Simulation summary

Measurements on AuZn (Pm-3m) find a C11 of 147.4 GPa (single crystal, experiment) and a C12 of 126.3 GPa (single crystal, ultrasonic pulse echo). B2 AuZn (space group Pm-3m) was studied in PBEsol, where its average DOS within approximately ±0.2 eV of the Fermi level equals 0.233 states/eV per atom, its mean carrier speed at the Fermi energy equals 15.21 10⁵ m/s, its isotropic shear modulus μ (Hill approximation) equals 24.45 GPa, its E_VRH equals 69.39 GPa, its elastic tensor component C11 equals 150.6 GPa and its elastic tensor component C12 equals 139.4 GPa.
Within r2SCAN, beta-lithium aluminide (+1.5% strain applied along the [111] axis) is found to have an average DOS within approximately ±0.2 eV of the Fermi level of 0.135 states/eV per atom, a direction-averaged Drude plasma frequency of 2.589 eV, a Drude ħω_p (c-axis component) of 2.998 eV, a direction-averaged resistivity scaling figure of merit (ρ0λ) of 43.83 10⁻¹⁶ Ω m², an in-plane ρλ product of 54.83 10⁻¹⁶ Ω m² and an out-of-plane (c-axis) ρλ product of 31.28 10⁻¹⁶ Ω m².